{"formula": "Zn3Ni2PtZr3", "sg": "P31m", "case": "neutral zirconium-on-nickel antisite (Zr_Ni), 27-atom cell, μi = μi(pure element)", "xc": "PET-OMat-S (machine-learned potential)", "defect formation energy [eV]": 2.8}
{"formula": "NiCu3Co6Ru6", "sg": "Fmm2", "xc": "DFT-HSE06", "calculated electronic band gap [eV]": 0.0}
{"formula": "AlMo2Ti3 (110) surface", "sg": "P4/mmm", "case": "d_slab = 9.1 Å", "xc": "DFT-PBEsol", "surface energy [J/m2]": 2.3}
{"formula": "Ru2Ti3 (110) surface", "sg": "P4/mmm", "case": "d_slab = 4.3 Å", "xc": "vdW-DF-cx", "work function Φ [eV]": 3.9}
{"formula": "antiperovskite SnBa3O", "sg": "Pm-3m", "case": "sulfur at the tin position (S_Sn), 1 out of 7", "xc": "DFT-PBEsol", "ΔE_sub [eV]": -0.6}
{"formula": "InScK2O4", "sg": "P2/m", "case": "phosphorus at the oxygen position (P_O) (next to 2 In and 1 Sc), 1 out of 16", "xc": "r2SCAN+rVV10", "calculated largest gap near EF [eV]": 1.833, "calculated energy gap between occupied and unoccupied states [eV]": 0.724}
{"formula": "Hg2CdSeTe2", "sg": "Cmc2_1", "xc": "Stillinger-Weber (force field)", "modulus of rigidity (Hill average) [GPa]": 18.11, "isotropic Young's modulus in the Voigt–Reuss–Hill (VRH) scheme [GPa]": 47.96, "Hill-averaged Poisson ratio": 0.324, "longitudinal acoustic velocity (polycrystalline average) [km s⁻¹]": 3.068, "polycrystalline transverse sound velocity [km s⁻¹]": 1.564, "elastic-constant Debye temperature TD [K]": 164.8}
{"formula": "SnPbSe2 (11-20) surface", "sg": "R-3m", "case": "d_slab = 6.4 Å", "xc": "DFT-r2SCAN", "mean nearest-neighbour (NN) spacing [Å]": 2.781, "film thickness measured between the outermost atomic centers [Å]": 4.318, "smallest interatomic separation [Å]": 2.692}
{"formula": "SnSr2Sb2 (100) surface", "sg": "P4/mbm", "case": "d_slab = 4.1 Å", "xc": "DFT-PBEsol", "surface energy [J/m2]": 0.6}
{"formula": "Mn3SnGe2", "sg": "P6/mmm", "case": "Al substituting for Sn, 1 in 6", "xc": "PET-OMat-S (machine-learned potential)", "ΔE_sub [eV]": 0.0}
{"formula": "CdHgSSe", "sg": "Pmn21", "case": "(100) surface, 8.5 Å film", "xc": "DFT-HSE06", "calculated direct gap Eg,dir [eV]": 2.027}
{"formula": "BaZn2GeSi", "sg": "I4mm", "case": "neutral Si-on-Zn antisite, 25-atom cell, from the pure elements", "xc": "MACE-MPA-0 (machine-learned potential)", "defect formation energy [eV]": 0.7}
{"formula": "VZnO3", "sg": "Cmcm", "xc": "DD-PBE0", "calculated electronic band gap [eV]": 4.1}
{"formula": "MoNbAs4", "sg": "P2/m", "xc": "DFT-r2SCAN", "mean Mo–neighbor distance (11 nearest neighbors) [Å]": 2.818}
{"formula": "Pt2Cu2Al", "sg": "R-3m", "case": "neutral Cu vacancy, 35-atom cell, from the pure elements", "xc": "DFT-HSE06", "remark": "doubtful: it includes the strain energy of another functional's geometry", "defect formation energy [eV]": 1.2}
{"formula": "sulfur trioxide", "sg": "P2_1/c", "xc": "LDA+U", "calculated largest gap near EF [eV]": 5.594, "calculated energy gap between occupied and unoccupied states [eV]": 5.594}
{"formula": "CoFeBa6C8", "sg": "P-1", "xc": "HSE12", "magnetic moment [μ_B/atom]": 0.1}
{"formula": "tetragonal tungsten trioxide", "sg": "P4/ncc", "measured": "a = 5.288, c = 7.863 Å (diffraction)", "xc": "DFT-r2SCAN", "a [Å]": 5.221, "cell parameter along the c axis [Å]": 7.947}
{"formula": "InGaAlSb3", "sg": "P3m1", "xc": "DFT-PBEsol", "bulk modulus B [GPa]": 48}
{"formula": "Co2RhIrZr4", "sg": "Amm2", "xc": "DFT-r2SCAN", "atomic volume [A^3/atom]": 17}
{"formula": "Zn3HgCd2S6", "sg": "P3m1", "case": "chlorine at the sulfur position (Cl_S) (next to 1 Hg and 3 Zn), 1 out of 18", "xc": "N12", "remark": "doubtful: it includes the strain energy of another functional's geometry", "ΔE_sub [eV]": 0.9}
{"formula": "Sr4P2ClBr", "sg": "P2/m", "case": "neutral P vacancy (site 2 of 2), 32-atom cell, from the pure elements", "xc": "DFT-HSE06", "remark": "doubtful: it includes the strain energy of another functional's geometry", "defect formation energy [eV]": 4.2}
{"formula": "A15 triniobium aluminide", "sg": "Pm-3n", "case": "copper at the niobium position (Cu_Nb), 1 out of 24", "xc": "DFT-HSE06", "remark": "doubtful: it includes the strain energy of another functional's geometry", "ΔE_sub [eV]": 0.1}
{"formula": "Sc2Fe2CSn2 (010) surface", "sg": "C2/m", "case": "d_slab = 6.7 Å", "xc": "DFT-PBEsol", "surface energy [J/m2]": 1.7}
{"formula": "Ga2PtHf2 (100) surface", "sg": "C2/m", "case": "d_slab = 9.0 Å", "xc": "r2SCAN+SOC", "average DOS within approximately ±0.2 eV of the Fermi level [states/eV per atom]": 0.688}
{"formula": "BaAs2P (001) surface", "sg": "C2/m", "case": "d_slab = 9.0 Å", "xc": "DFT-PBEsol", "work function Φ [eV]": 2.5}
{"formula": "T′-La2CuO4", "sg": "I4/mmm", "case": "Nb substituting for Cu, 1 in 5", "xc": "DFT-r2SCAN", "average DOS within approximately ±0.4 eV of the Fermi level [states/eV per atom]": 0.159}
{"formula": "Sn3Au3K (100) surface", "sg": "Pmmn", "case": "d_slab = 9.3 Å", "xc": "DFT-r2SCAN", "work function Φ [eV]": 3.9}
{"formula": "Ag2CaSiSe4 (100) surface", "sg": "I222", "case": "d_slab = 10.6 Å", "xc": "MS-PBEl", "remark": "doubtful: it includes the strain energy of another functional's geometry", "surface energy [J/m2]": 0.1}
{"formula": "Cu2La2CaO6 (101) surface", "sg": "I4/mmm", "case": "d_slab = 11.1 Å", "xc": "HSEsol", "average DOS within approximately ±0.2 eV of the Fermi level [states/eV per atom]": 0.132}
{"formula": "Sn3InAu2", "sg": "P-6m2", "case": "neutral indium-on-gold antisite (In_Au) (next to 1 Au, 1 In and 6 Sn), 36-site supercell", "xc": "rMS-RPBEl", "average DOS within approximately ±0.4 eV of the Fermi level [states/eV per atom]": 0.414}
{"formula": "In7P6As", "sg": "R3m", "case": "sulfur at the phosphorus position (S_P) (site 6 of 6), 5.56% S-doped", "xc": "DFT-HSE06", "calculated largest gap near EF [eV]": 0.710, "calculated energy gap between occupied and unoccupied states [eV]": 0.000}